| Crystal | Symmetry | Functional | Remark | Result | observed |
|---|---|---|---|---|---|
| V4Be2C5 | R-3m | r²SCAN | the magnetic order is undecided | largest atom-resolved magnetic moment 0.37 μ_B; μ_0M_s 0.00 T; abs(P(E$_F$)) 0.00 %; energy gain of the FM state over the most stable alternative spin configuration -3 meV per magnetic atom | - |
| La3RuN5 | I4/mcm | r2SCAN+rVV10 | - | largest atom-resolved magnetic moment 0.57 μ_B; μ_0M_s 0.00 T; abs(P(E$_F$)) 0.00 %; energy gain of the FM state over the most stable alternative spin configuration -64 meV per magnetic atom | - |
| hexagonal ScZr$_2$ | P6$_3$/mmc | r²SCAN | the magnetic order is undecided | largest atom-resolved magnetic moment 0.06 μ_B; μ_0M_s 0.02 T; abs(P(E$_F$)) 18 %; energy gain of the FM state over the most stable alternative spin configuration 0.5 meV per magnetic atom | - |
| tetragonal Cu$_2$SiO$_4$ | P4$_2$/mcm | r2SCAN+U | - | largest atom-resolved magnetic moment 0.68 μ_B; μ_0M_s 0.00 T; energy gain of the FM state over the most stable alternative spin configuration -13 meV per magnetic atom | - |
| monoclinic Bi$_2$FeGaO$_6$ | Pc | r2SCAN+U | - | largest atom-resolved magnetic moment 3.90 μ_B; μ_0M_s 0.00 T; energy gain of the FM state over the most stable alternative spin configuration -153.3 meV per magnetic atom | - |
| β-USi$_2$ | P6/mmm | r²SCAN | - | largest atom-resolved magnetic moment 2.08 μ_B; μ_0M_s 0.00 T; abs(P(E$_F$)) 0.00 %; energy gain of the FM state over the most stable alternative spin configuration -63 meV per magnetic atom | - |
| monoclinic Ca$_5$VO$_6$ | C2/m | r2SCAN+U | - | largest atom-resolved magnetic moment 2.30 μ_B; μ_0M_s 0.00 T; energy gain of the FM state over the most stable alternative spin configuration -6 meV per magnetic atom | - |
| rhombohedral CaLa$_3$Rh$_4$O$_{14}$ | R$\bar{3}$m | r²SCAN | the magnetic order is undecided | largest atom-resolved magnetic moment 0.66 μ_B; μ_0M_s 0.21 T; abs(P(E$_F$)) 99 %; energy gain of the FM state over the most stable alternative spin configuration -1 meV per magnetic atom | - |
| tetragonal CoNi$_8$ | I4/mmm | r²SCAN | - | largest atom-resolved magnetic moment 2.08 μ_B; μ_0M_s 0.97 T; abs(P(E$_F$)) 68 %; energy gain of the FM state over the most stable alternative spin configuration 69 meV per magnetic atom | - |
| triclinic NaCa$_3$Gd$_4$Ti$_3$Ta$_4$NbO$_{28}$ | P1 | r²SCAN | - | largest atom-resolved magnetic moment 6.86 μ_B; μ_0M_s 0.00 T; energy gain of the FM state over the most stable alternative spin configuration -1 meV per magnetic atom | - |
| KNi4O8 | I4/m | r2SCAN+U | - | largest atom-resolved magnetic moment 0.55 μ_B; μ_0M_s 0.09 T; abs(P(E$_F$)) 100 %; energy gain of the FM state over the most stable alternative spin configuration 6 meV per magnetic atom | - |
| K₂Ag₂US₄ | No. 12 | r²SCAN | the magnetic order is undecided | largest atom-resolved magnetic moment 1.96 μ_B; μ_0M_s 0.11 T | - |
| TlFeO₂ | No. 160 | r2SCAN+U | - | largest atom-resolved magnetic moment 3.98 μ_B; μ_0M_s 0.00 T; energy gain of the FM state over the most stable alternative spin configuration -28 meV per magnetic atom | - |
| orthorhombic MnTiO$_4$ | Cmmm | r²SCAN | - | largest atom-resolved magnetic moment 2.49 μ_B; μ_0M_s 0.00 T; energy gain of the FM state over the most stable alternative spin configuration -11 meV per magnetic atom | - |
| cubic FeAl$_3$N$_4$ | P$\bar{4}$3m | r²SCAN | - | largest atom-resolved magnetic moment 3.55 μ_B; μ_0M_s 0.00 T; energy gain of the FM state over the most stable alternative spin configuration -61 meV per magnetic atom | - |
| cubic K$_2$Ni$_2$O$_3$ | I2$_1$3 | r2SCAN+U | - | largest atom-resolved magnetic moment 1.49 μ_B; μ_0M_s 0.00 T; energy gain of the FM state over the most stable alternative spin configuration -61 meV per magnetic atom | - |
| tetragonal La$_4$Nb$_4$W$_5$O$_{27}$ | P4/mmm | r²SCAN | - | largest atom-resolved magnetic moment 0.53 μ_B; μ_0M_s 0.00 T; abs(P(E$_F$)) 0.00 %; energy gain of the FM state over the most stable alternative spin configuration -33.1 meV per magnetic atom | - |
| triclinic CaCo$_5$O$_{10}$ | P1 | r2SCAN+U | - | largest atom-resolved magnetic moment 1.00 μ_B; μ_0M_s 0.14 T; energy gain of the FM state over the most stable alternative spin configuration -6 meV per magnetic atom | - |
| rhombohedral Hf$_2$Fe$_3$Co | R$\bar{3}$m | r²SCAN | - | largest atom-resolved magnetic moment 2.51 μ_B; μ_0M_s 0.96 T; abs(P(E$_F$)) 21 %; energy gain of the FM state over the most stable alternative spin configuration 123 meV per magnetic atom | - |
| GdReB2 | Pnma | r2SCAN+rVV10 | - | largest atom-resolved magnetic moment 6.97 μ_B; μ_0M_s 1.60 T; abs(P(E$_F$)) 26 %; energy gain of the FM state over the most stable alternative spin configuration 8.4 meV per magnetic atom | - |
| hexagonal Sc$_2$HfTi$_6$ | P6/mmm | r²SCAN | - | largest atom-resolved magnetic moment 0.57 μ_B; μ_0M_s 0.00 T; abs(P(E$_F$)) 0.00 %; energy gain of the FM state over the most stable alternative spin configuration -23 meV per magnetic atom | - |
| ZnNi9Si2AsO16 | R-3m | r2SCAN+U | the magnetic order is undecided | largest atom-resolved magnetic moment 1.62 μ_B; μ_0M_s 0.00 T; abs(P(E$_F$)) 0.00 %; energy gain of the FM state over the most stable alternative spin configuration -20 meV per magnetic atom | - |
| cubic YMgCo$_4$ | F$\bar{4}$3m | r²SCAN | - | largest atom-resolved magnetic moment 1.72 μ_B; μ_0M_s 0.75 T; abs(P(E$_F$)) 65 %; energy gain of the FM state over the most stable alternative spin configuration 64 meV per magnetic atom | ordered moment 1 μB (for Co, spontaneous magnetization per Co atom) |
| Co4AlB4 | Immm | r²SCAN | - | largest atom-resolved magnetic moment 0.46 μ_B; μ_0M_s 0.00 T; abs(P(E$_F$)) 0.00 %; energy gain of the FM state over the most stable alternative spin configuration -5 meV per magnetic atom | - |
| hexagonal Fe$_3$Co$_9$Si$_4$ | P6$_3$/mmc | r²SCAN | - | largest atom-resolved magnetic moment 2.86 μ_B; μ_0M_s 1.01 T; abs(P(E$_F$)) 18 %; energy gain of the FM state over the most stable alternative spin configuration 34 meV per magnetic atom | - |
| orthorhombic MnFe$_2$TiO$_6$ | Pna2$_1$ | r2SCAN+U | - | largest atom-resolved magnetic moment 4.04 μ_B; μ_0M_s 0.00 T; energy gain of the FM state over the most stable alternative spin configuration -184 meV per magnetic atom | - |
| tetragonal LaO$_2$ | I4/mmm | r²SCAN | - | largest atom-resolved magnetic moment 0.51 μ_B; μ_0M_s 0.24 T; abs(P(E$_F$)) 100 %; energy gain of the FM state over the most stable alternative spin configuration 7 meV per magnetic atom | - |
| monoclinic Na$_4$NiO$_3$ | Cc | r2SCAN+U | the magnetic order is undecided | largest atom-resolved magnetic moment 1.52 μ_B; μ_0M_s 0.20 T; energy gain of the FM state over the most stable alternative spin configuration 0.0 meV per magnetic atom | - |
| cubic FeCo$_3$Be$_4$ | Im$\bar{3}$m | r²SCAN | - | largest atom-resolved magnetic moment 2.42 μ_B; μ_0M_s 0.64 T; abs(P(E$_F$)) 74 %; energy gain of the FM state over the most stable alternative spin configuration 7 meV per magnetic atom | - |
| tetragonal Sr$_2$BiO | P4/nmm | r²SCAN | - | largest atom-resolved magnetic moment 0.42 μ_B; μ_0M_s 0.00 T; abs(P(E$_F$)) 0.00 %; energy gain of the FM state over the most stable alternative spin configuration -6 meV per magnetic atom | - |
| tetragonal NbVO$_4$ | I4$_1$md | r²SCAN | - | largest atom-resolved magnetic moment 1.47 μ_B; μ_0M_s 0.35 T; energy gain of the FM state over the most stable alternative spin configuration 8 meV per magnetic atom | - |
| monoclinic Zn$_2$MnF$_6$ | C2/m | r2SCANh | the magnetic order is undecided | largest atom-resolved magnetic moment 4.26 μ_B; μ_0M_s 0.00 T | - |